Calculated properties

Cl in Cmce, at 6 GPa
functional: PET-OMAD-S+D3(BJ) (machine-learned potential)
atomic volume: 19.0 Å³/atom
observed: Cl (Cmce) at ambient pressure: volume 29.05 Å³/atom (diffraction)

Hg5MgSeTe5 in P3m1, No. 156
functional: LAK
atomic volume: 36.1 Å³/atom

WSeBr2I2 in P1
functional: rev-vdW-DF2
atomic volume: 33.0 Å³/atom

Cu2CaSe2 in P-3m1, No. 164
functional: DFT-PBEsol
atomic volume: 19.0 Å³/atom

ordered Hg0.75Zn0.25Se in Amm2, No. 38
functional: SOGGA11
atomic volume: 30.4 Å³/atom

AgCuNi12Ir2 in Cmmm, No. 65
functional: SevenNet-0 (machine-learned potential)
atomic volume: 11.8 Å³/atom

Ir2BaBAs in I4mm, No. 107
functional: MS-B86bl
atomic volume: 19.3 Å³/atom

Sc4ZrS in C2/c
functional: PET-MAD-S 1.6 (machine-learned potential)
atomic volume: 23.2 Å³/atom

orthorhombic MoSrO3, +1.5% uniaxial strain along [001]
functional: OFR2
atomic volume: 12.5 Å³/atom

AlNaSiS4 in I-4, No. 82
functional: SevenNet-l3i5 (machine-learned potential)
atomic volume: 24.2 Å³/atom

AlLaS3 in R-3c, No. 167, -3% uniaxial strain along [1-100]
functional: PET-MAD-S 1.6 (machine-learned potential)
atomic volume: 20.4 Å³/atom

Hf2RuPdP2 in I-42d
functional: DFT-r2SCAN
atomic volume: 17.6 Å³/atom